Calculated properties

tetragonal barium copper sulfide (BaCu2S2) (I4/mmm, No. 139)
functional: PET-MAD-S 1.6 (machine-learned potential)
lowest optical phonon at the zone centre (negative if imaginary): 75.20 cm⁻¹

rhombohedral ordered ZnSe0.25Te0.75 (R3m, No. 160), ε_[0001] = -0.75%, uniaxial
functional: PET-MAD-S 1.6 (machine-learned potential)
volume: 27.0 Å³/atom

NaGaSeTe (P4/mmm)
functional: PBE
formation energy: -0.35 eV/atom

orthorhombic HfZr2SiN2 (Amm2, No. 38)
functional: PBE
remark: doubtful: it includes the strain energy of another functional's geometry
formation energy: -0.99 eV/atom

trigonal Pd-Cu-Al compound PdCuAl2 (P-3m1, No. 164)
functional: PBEsol
remark: without LO-TO splitting
highest zone-center phonon: 276 cm-1

ZrHfSi2 (Pmmn)
functional: PET-OMAD-S (machine-learned potential)
remark: without LO-TO splitting
highest zone-center phonon: 358 cm-1

hexagonal barium chloride (BaCl2) (P-62m, No. 189)
functional: RPBE+D3
remark: doubtful: it includes the strain energy of another functional's geometry
energy relative to the Pnma structure: 5.60 meV/atom

trigonal Al4B4Sb5As3 (P3m1, No. 156)
functional: LDA
volume: 21.0 Å³/atom

orthorhombic tungsten vanadium oxide (WVO4) (Cmmm, No. 65)
functional: PBE
magnetic moment: 0.36 μB/atom

trigonal ordered Ge0.75Si0.25 (P3m1, No. 156), ε_[0001] = -0.5%, uniaxial
functional: Tersoff (force field)
energy relative to the unstrained cell: 0.274 meV/atom
uniaxial stress, positive in tension: -0.801 GPa

cubic PbHfO3
functional: PBEsol
lowest optical phonon at the zone centre (negative if imaginary): -111.8 cm⁻¹
mean electronic relative permittivity: 6.706

B2 MgPd, ε_[001] = +2%, uniaxial
functional: PET-MAD-S 1.6 (machine-learned potential)
volume: 15.7 Å³/atom
measured: unstrained MgPd (Pm-3m): volume 15.19 Å³/atom (diffraction)

TaW (Cmmm)
functional: PBEsol
density of states within about 0.2 eV of the Fermi level: 0.705 states/eV per atom
mean Fermi velocity: 6.672 10⁵ m/s
shear modulus (Hill average): 81.81 GPa
Young's modulus (Hill average): 222.3 GPa
Poisson's ratio (Hill average): 0.358
longitudinal speed of sound in a polycrystal: 4.494 km/s

trigonal titanium tin niobium sulfide (TiSnNbS6) (P3m1, No. 156), ε_[11-20] = -2%, uniaxial
functional: PBE+D3(BJ)
mean transverse strain: 0.417 %

In3PSb2 (I4/mmm), +0.8% uniaxial strain along [100]
functional: SevenNet-0 (machine-learned potential)
energy relative to the unstrained cell: 0.166 meV/atom
uniaxial stress, positive in tension: 0.253 GPa

antifluorite Li2Te (Fm-3m, No. 225), ε_[001] = -3%, uniaxial
functional: revPBE+D3
volume: 21.7 Å³/atom
measured: unstrained Li2Te (Fm-3m): volume 22.93 Å³/atom (diffraction)

monoclinic Ge4InBi3Te10 (Pm, No. 6)
functional: r²SCAN
remark: doubtful
theoretical smallest direct gap: 0.507 eV

hexagonal rubidium iron chloride (RbFeCl3) (P63/mmc, No. 194), +2% biaxial strain parallel to (0001), zero out-of-plane strain
functional: MACE-MPA-0 (machine-learned potential)
energy relative to the unstrained cell: 2.068 meV/atom
mean in-plane stress, positive in tension: 0.555 GPa

orthorhombic ordered Hf0.75Ti0.25N (Pmm2, No. 25), ε_[001] = -2.25%, uniaxial
functional: PBE
density of states within about 0.2 eV of the Fermi level: 0.299 states/eV per atom
energy relative to the unstrained cell: 8.450 meV/atom
uniaxial stress, positive in tension: -10.65 GPa

ordered In0.75Ga0.25Te0.5Se0.5, isolated sheet, in-plane uniaxial ε = +2%, ⊥ shortest lattice translation
functional: SCAN
remark: doubtful
ionization potential: 5.81 eV

rhombohedral scandium bismuth oxide (Sc3BiO6) (R3, No. 146), ε_[0001] = +1.5%, uniaxial
functional: PBEsol
mean transverse strain: -0.362 %

rhombohedral sodium yttrium selenide (NaYSe2) (R-3m, No. 166)
functional: MACE-MPA-0 (machine-learned potential)
remark: without LO-TO splitting
highest zone-center phonon: 213 cm-1

scheelite-type HfGeO4, +3% equibiaxial strain in (001)
functional: PBEsol
volume: 10.6 Å³/atom
measured: unstrained HfGeO4 (I41/a): volume 10.34 Å³/atom (diffraction)

HfCo6Ge6 (P6/mmm), +2% uniaxial strain along [11-20]
functional: PET-OMat-S (machine-learned potential)
energy relative to the unstrained cell: 3.760 meV/atom
uniaxial stress, positive in tension: 4.493 GPa

alpha-GaAsO4, +1.6% biaxial strain parallel to (10-10), zero out-of-plane strain
functional: HSE06@PBE
theoretical smallest direct gap: 5.155 eV

cubic ordered CdTe0.25S0.75 (P-43m, No. 215), ε_[111] = +2.4%, uniaxial
functional: Stillinger-Weber (force field)
lowest optical phonon at the zone centre (negative if imaginary): 101.6 cm⁻¹

monoclinic zirconium titanium platinum silicide (Zr2TiPtSi4) (Pm, No. 6)
functional: r²SCAN
shortest distance from Ti to its first shell of neighbours: 2.657 Å
longest distance from Ti to its first shell of neighbours: 3.304 Å

orthorhombic ordered Zr0.75Hf0.25O2 (Pmm2, No. 25)
functional: revPBE
electron effective mass: 0.81 m_e

orthorhombic TiGeO4 (Cmmm, No. 65)
functional: GW (G0W0 from PBEsol)
theoretical band gap: 2.81 eV

monoclinic strontium copper chromium fluoride (Sr2CuCrF9) (P21, No. 4)
functional: PBE+U
volume: 14.3 Å³/atom

monoclinic ordered Ga0.4Al0.6Sb0.4As0.6 (Cm, No. 8)
functional: PBE
electron effective mass: 0.25 m_e

cubic Ni-Mn-Al compound Ni4Mn3Al (Im-3m, No. 229)
functional: r²SCAN
density of states within about 0.2 eV of the Fermi level: 0.549 states/eV per atom
spin polarisation near the Fermi level: -41.61 %
largest spin moment on one atom: 3.766 μB